DFT results

At the r2SCANh level, B3 BeSe shows an a-axis lattice constant of 5.158 Å. Experiment gives it a = 5.139 Å (sphalerite, 298 K).
At the DFT (PBEsol) level, TiS3 (P21/m) shows a heat of formation of -1.06 eV atom⁻¹.
At the hybrid DFT (HSE06) level, Na2CdGe2S6 (Cc, monoclinic) (on the r2SCAN structure) shows a theoretical band gap of 3.45 eV.
At the vdW-DF-cx level, 1T-CrTe2 (P-3m1) shows a heat of formation of -0.17 eV atom⁻¹.
At the rev-vdW-DF2 level, Cs2TeI6 (Fm-3m, cubic) shows a cell volume per atom of 44.3 Å³/atom.
According to DFT (PBEsol), Cs2HfF6 (P-3m1, trigonal) (remark: the highest polar mode's) has a long-wavelength transverse optical (TO) phonon frequency of 461 1/cm.
According to DFT (r2SCAN), CsBi4Te6 (C2/m) has an a-axis lattice constant of 52.559 Å, a unit cell dimension b of 4.430 Å, a c-axis length of 14.709 Å and a beta of 100.77 degrees. In the lab, it shows a = 51.92, b = 4.402, c = 14.512 Å (single crystal, 293 K, single-crystal X-ray diffraction, on the paper's own axes).
According to BLYP, FeBr2 (P-3m1, trigonal) (remark: it relaxed far from the starting structure) has a cell volume per atom of 46.5 Å³/atom. In experiments on it, the volume is 25.63 Å³/atom (293 K, diffraction).
At the BEEF-vdW level, CsOs2O6 (Fd-3m) shows a spin magnetic moment of Os of 0.00 Bohr magnetons.
At the DFT (PBE) level, Ba2V4Te3O18 (C2/c, monoclinic) (remark: it relaxed far from the starting structure) shows a heat of formation of -2.10 eV atom⁻¹.
According to revPBE+D3, Mg48Si34O85(OH)62 (Pm, monoclinic) has an aggregate shear modulus of 38.7 GPa, a tensile modulus (isotropic) of 97.4 GPa, an isotropic Poisson ratio ν of 0.257, an elastic constant C11 of 104 GPa, an elastic constant C12 of 17.6 GPa and an elastic constant C13 of 19.9 GPa.
At the optB88-vdW level, Li2BeF4 (R-3, rhombohedral) shows a heat of formation of -3.32 eV atom⁻¹. When it is measured, the formation enthalpy is -2274 kJ/mol (298 K).
According to vdW-DF3-opt2, hexagonal MnPtGa (P63/mmc) has a spin magnetic moment of Mn of 3.49 Bohr magnetons.
According to DFT (PBEsol), Bi2MoO6 (P21/c) has a heat of formation of -1.66 eV atom⁻¹.
According to optB86b-vdW, CsYHgSe3 (Cmcm) has a cell volume per atom of 30.8 Å³/atom. Experimentally, it has a volume of 30.65 Å³/atom (153 K, diffraction).
At the PBE+D3 level, CsErZnTe3 (Cmcm, orthorhombic) shows an a-axis lattice constant of 4.334 Å, a unit cell dimension b of 16.724 Å and a c-axis length of 11.472 Å. Experiment gives it a = 4.36, b = 16.706, c = 11.534 Å (153 K, diffraction, on the paper's own axes).